DFT results

Within r2SCAN+rVV10, NaPd2Se3 (P-3m1, no. 164) is found to have a volume of 22.0 Å³ per atom.
Within r2SCAN+D4, PtSiS (R3m, no. 160) is found to have a volume of 17.8 Å³ per atom.
Within r²SCAN, CsRb8AuO (Cmcm) is found to have a volume of 69.5 Å³ per atom.
Within r2SCAN+U, TbCu3FeTi3O12 (R-3) is found to have a volume of 10.2 Å³ per atom.
Within r2SCAN+rVV10, chalcopyrite CdSnAs2 is found to have a volume of 28.0 Å³ per atom.
Within r2SCAN+U, TiTaVO6 (Pc, no. 7) is found to have a volume of 10.8 Å³ per atom.
RbGeSbO5 (Pna21) was studied in r²SCAN, where its volume equals 15.3 Å³ per atom. Experimentally, RbGeSbO5 (Pna21) has a volume of 15.07 Å³/atom (diffraction).
Within r²SCAN, Rb2Ba2Mg7Ga4F24 (Fd-3m, no. 227) is found to have a volume of 13.6 Å³ per atom.
Within r²SCAN, Be15AlC8 (F-43m, no. 216) is found to have a volume of 7.1 Å³ per atom.
MgSc3S4 (Pm-3m, no. 221) was studied in r²SCAN, where its volume equals 17.7 Å³ per atom.
InSbS3 (R3m) was studied in r2SCAN+rVV10, where its volume equals 23.3 Å³ per atom.
Within r2SCAN+U, Na4Cu2O3 (Cmcm, no. 63) is found to have a volume of 13.4 Å³ per atom.
Within r²SCAN, LiBaO (P4/nmm, no. 129) is found to have a volume of 21.6 Å³ per atom.
TiGe2O6 (Pnnm, no. 58) was studied in r²SCAN, where its volume equals 9.7 Å³ per atom.
La2Ni2I (C2/m, no. 12) was studied in r²SCAN, where its volume equals 26.5 Å³ per atom.
FeAsP (Pmn21) was studied in r²SCAN, where its volume equals 13.8 Å³ per atom.
MoO2Cl2 (Fmm2, no. 42) was studied in r2SCAN+rVV10, where its volume equals 20.9 Å³ per atom.
In2ThF6 (P-62m, no. 189) was studied in r²SCAN, where its volume equals 17.3 Å³ per atom.
Within r2SCAN+U, Li2FeRhO4 (Imma, no. 74) is found to have a volume of 9.2 Å³ per atom.
Within r²SCAN, Ca6Mg(CO3)7 (R-3, no. 148) is found to have a volume of 11.7 Å³ per atom.
InGeTaO6 (P42nm, no. 102) was studied in r²SCAN, where its volume equals 11.2 Å³ per atom.
Ti3NbN4 (P63/mmc, no. 194) was studied in r²SCAN, where its volume equals 9.8 Å³ per atom.
Within r²SCAN, Fe5CoB2 (Pmmm, no. 47) is found to have a volume of 9.9 Å³ per atom.
NaF3 (P-3c1, no. 165) was studied in r²SCAN, where its volume equals 11.7 Å³ per atom.
CaMg4SnBi2 (P63/mmc, no. 194) was studied in HSE06, where its volume equals 28.9 Å³ per atom.
Within r²SCAN, BiVTeO6 (P21212) is found to have a volume of 16.0 Å³ per atom.
MgCd7Te16 (P-1, no. 2) was studied in r2SCAN+rVV10, where its volume equals 30.6 Å³ per atom.
In2O (P-3m1, no. 164) was studied in r2SCAN+rVV10, where its volume equals 19.7 Å³ per atom.
Within r²SCAN, VO (Pmmn, no. 59) is found to have a volume of 9.7 Å³ per atom. When VO (Fm-3m) is measured, the volume is 8.57 Å³/atom (diffraction).
In5SnTe6 (P-3m1, no. 164) was studied in vdW-DF-cx, where its volume equals 29.9 Å³ per atom.
Within r²SCAN, MoTc2Si (Ama2, no. 40) is found to have a volume of 14.0 Å³ per atom.
NaCaTi3NbV2Co6Sb8 (Pm, no. 6) was studied in r²SCAN, where its volume equals 19.2 Å³ per atom.